[PET-OMat-S (machine-learned potential)] LiCa3MgB3N6 in R-3m, rhombohedral (remark: doubtful: the cell and its end members may not have kept one structure): energy of mixing ΔE_mix (reference states: LiCa4B3N6 and LiMg4B3N6, both in space group Im-3m) = -0.896 meV per atom
[PET-MAD-S 1.6 (machine-learned potential)] IrPtSi2 in Pmn21, orthorhombic: formation energy from the elements = -0.8 eV atom⁻¹
[PBEsol] Sc6MgCdC2 in Fm-3m, cubic: bulk elastic modulus = 94 GPa
[vdW-DF-cx] BiBr3 (bismuth tribromide) in P-31m, trigonal: electron effective mass = 0.50 mₑ
[LDA] NbWO4 in P21/c, monoclinic: theoretical energy band gap = 0.0 eV
[SevenNet-l3i5 (machine-learned potential)] W3MoSe8 in P-6m2, hexagonal, Mo_Se^{0} (site 2 of 4), pure-element reservoirs, 36-atom supercell (remark: doubtful: it includes the strain energy of another functional's geometry): formation energy E_f = 3.7 eV
[PBEsol] TiMoGe2Si2 in C2, (100) surface, 4.2 Å film: E_vac − EF = 4.6 eV
[PBEsol] Ga7AlSb3As5 in Pm, monoclinic: atomic volume = 25 Å³/atom
[PBE] W3GeSi5(010) surface in Imm2, orthorhombic, 9.8 Å thick film: surface energy per unit area = 2.7 J/m²
[r²SCAN] 3R-MoSSe in R3m, sheet, 1 layer: electron effective mass = 0.54 mₑ
[PBE] GeSiO4(001) surface in P-421m, tetragonal, 11.1 Å thick film: electron affinity χ = 5.4 eV
[LDA] Sc4O3Se2S(100) surface in C2, monoclinic, 8.8 Å thick film (remark: doubtful: it includes the strain energy of another functional's geometry): surface energy per unit area = 0.5 J/m²
[revTPSS] ZrTa4C5 in R-3m, rhombohedral, Hf_Zr, 1 in every 4 substituted (remark: doubtful: it includes the strain energy of another functional's geometry): energy of substitution = -0.2 eV
[HSE06@PBE] rock salt rubidium iodide: theoretical largest spacing between adjacent energy levels near the Fermi level = 4.676 eV, theoretical highest occupied to lowest unoccupied eigenvalue gap = 4.676 eV [measured: band gap 6.15 eV (NaCl structure)]
[rev-vdW-DF2] orthorhombic germanium monosulfide in Pnma, orthorhombic, ultrathin sheet, 3 layers thick: electron affinity χ = 3.8 eV [measured: GeS (Pnma): electron affinity 4.11 eV (photoemission ionisation energy minus band gap)]
[PET-MAD-S 1.6 (machine-learned potential)] GeBi3SbTe7 in P3m1, trigonal, Te_Bi^{0} (site 1 of 3), pure-element reservoirs, 36-atom supercell (remark: doubtful: it includes the strain energy of another functional's geometry): formation energy E_f = 1.2 eV
[PBE+D3(BJ)] InP in P4/nmm (remark: doubtful): density of states at the Fermi level = 0.240 states/eV per atom
[PBE] double perovskite barium yttrium tantalate in Fm-3m, cubic, W_Ta, 1 in every 4 substituted: unit-cell parameter a = 8.514 Å, average distance from the dopant site to its 6 nearest neighbors = 1.985 Å, atomic volume change ΔΩ/Ω0 = -0.457 %
[r²SCAN] GaAs (gallium(III) arsenide), Si_As, 6.25% Si doping: theoretical largest spacing between adjacent energy levels near the Fermi level = 0.980 eV, theoretical highest occupied to lowest unoccupied eigenvalue gap = 0.000 eV [measured: undoped GaAs (cubic, F-43m): band gap 1.42 eV (direct)]
[r2SCAN+rVV10] rock salt tantalum monocarbide(110) surface, 12.6 Å thick film: average DOS within approximately ±0.2 eV of the Fermi level = 0.369 states/eV per atom
[PBEsol] ZrTiSnSe6, V_Se^{0} (next to 2 Sn and 1 Ti) in a sheet, cell size N_atoms = 27: theoretical highest occupied to lowest unoccupied eigenvalue gap = 0.098 eV
[PET-OMat-S (machine-learned potential)] Li4Se3S in P3m1, trigonal: atomic volume = 19 Å³/atom
[LDA] C54-titanium disilicide (remark: doubtful: it includes the strain energy of another functional's geometry): formation energy from the elements = -0.6 eV atom⁻¹ [measured: formation enthalpy -171 kJ/mol (solute-solvent drop calorimetry)]
[SevenNet-0 (machine-learned potential)] MoGeSi in Cmcm, orthorhombic: isotropic shear modulus μ (Hill approximation) = 43.61 GPa, polycrystalline Young's modulus (Hill) = 120.1 GPa
[BLYP] InSi2TaO8 in I-4m2, tetragonal, V_Si^{0} (site 2 of 2), cell size N_atoms = 36: net spin magnetisation per cell = 4 μ_B, largest single-site spin moment (m_max) = 0.769 μ_B
[PBEsol] FeCu4Al5(101) surface in P4/mmm, tetragonal, 5.7 Å thick film (remark: doubtful): mean nearest-neighbour distance = 2.459 Å, extent of the slab's atomic coordinates along the surface normal = 5.280 Å, shortest interatomic distance d_min = 2.341 Å
[PBEsol+D3(BJ)] Zn2PBr in P3m1, trigonal: isotropic shear modulus μ (Hill approximation) = 15.87 GPa, polycrystalline Young's modulus (Hill) = 42.78 GPa, elastic stiffness constant C11 = 103.4 GPa, elastic stiffness constant C12 = 57.03 GPa, elastic stiffness constant C13 = 16.07 GPa, elastic stiffness constant C33 = 65.05 GPa
[r²SCAN] PbS (lead sulphide) in I4/mmm, tetragonal, V_S^{0}, +2.25% biaxial (001) strain, 32-atom supercell, Pb-rich conditions (remark: doubtful: it includes the strain energy of another functional's geometry): formation energy E_f = 1.3 eV
[PBE] SrTiNi2Sb2(11-20) surface in R3m, rhombohedral, 8.6 Å thick film: theoretical Eg (direct) = 0.177 eV
[PBEsol] cotunnite-type calcium hydride(010) surface in Pnma, orthorhombic, 5.4 Å thick film: electron affinity χ = 1.3 eV
[PBE+D3(BJ)] TiBr4 in P2/c: formation energy from the elements = -1.4 eV atom⁻¹ [measured: TiBr4 (Pa-3): formation enthalpy -648.5 kJ/mol (298 K)]
[LDA] SnGe6Si in P3m1, trigonal, V_Sn^{0}, pure-element reservoirs, 32-atom supercell (remark: doubtful: it includes the strain energy of another functional's geometry): formation energy E_f = 2.0 eV